DFT results

Task: estimate the B3LYP result for monoclinic NiWO₄ (+1% uniaxial strain along [100]) (remark: not the ground state).
Answer: calculated band gap 3.5 eV
In the lab, unstrained NiWO4 (monoclinic wolframite, P2/c) shows a band gap of 3.0 eV (powder, 300 K, optical absorption).

Q: What does HSE06@PBE give for MgZnO₂ in P4̄m2, tetragonal (-1.2% biaxial strain in the (001) plane)?
A: The calculated smallest direct gap is 3.611 eV.
In the lab, MgZnO2 (alloy, P63mc) shows a band gap of 4.5 eV (film).

Task: estimate the GGA-PBEsol result for Zr₄Nb₂CN₅ in Pm, monoclinic.
Answer: calculated band gap 0.0 eV

Task: estimate the r²SCAN result for Ag₂AlInTe₄ in I4̄, tetragonal (+1.6% biaxial strain in the (001) plane).
Answer: volume 33 Å³/atom

Q: What does MACE-MPA-0 (machine-learned potential) give for GeSi₂ in C2/m, monoclinic (+3.6% uniaxial strain along [100]) (remark: without LO-TO splitting)?
A: The highest zone-center phonon is 398 cm-1.

Q: What does GGA-PBEsol give for K₃MoF₆ in Fm3̄m, cubic (at 15 GPa)?
A: The magnetic moment is 0.3 μB/atom.

Q: What does LAK give for Ta₂O₅ in I4/mmm, tetragonal (remark: doubtful: it includes the strain energy of another functional's geometry)?
A: The energy relative to the Cm structure is 88.60 meV/atom.

Q: What does GGA-PBE give for TiPt3SSe7 in Pm (at 1 GPa)?
A: The density of states within about 0.4 eV of the Fermi level is 0.235 states/eV per atom.

Q: What does GGA-PBEsol give for BiCuSeO in P4/nmm, tetragonal (+1.6% uniaxial strain along [100])?
A: The calculated band gap is 0.0 eV.
Experiment gives unstrained BiCuSeO (ZrSiCuAs type, P4/nmm) a band gap of 0.8 eV (approximate).

Task: estimate the GW (G0W0@PBEsol) result for wurtzite BeSe in P6₃mc, hexagonal.
Answer: calculated smallest direct gap 5.239 eV
As measured, BeSe (zincblende, F-43m) has a smallest direct gap of 5.5 eV (direct gap at zone centre).

Q: What does r²SCAN give for Pb₂HfTiO₆ in P4mm, tetragonal (+1.6% biaxial strain in the (001) plane)?
A: The calculated band gap is 2.1 eV.

Q: What does PET-OMAD-S (machine-learned potential) give for NaLiC2 in Imm2 (+1% biaxial strain in the (010) plane)?
A: The volume is 15 Å³/atom.

Q: What does GGA-PBE give for SiGe in Imm2, orthorhombic?
A: The volume is 22 Å³/atom.

Q: What does GGA-PBE give for R-Nb₂O₅?
A: The calculated smallest direct gap is 2.872 eV.
Measurements on Nb2O5 (orthorhombic, Pbam) find a band gap of 3.5 eV.

Task: estimate the GGA-PBE result for sulvanite-type Cu3TaSe4 in P-43m.
Answer: electron effective mass 1.11 m_e

Q: What does vdW-DF-cx give for BiTe in R3̄m, rhombohedral?
A: The density of states within about 0.2 eV of the Fermi level is 0.626 states/eV per atom.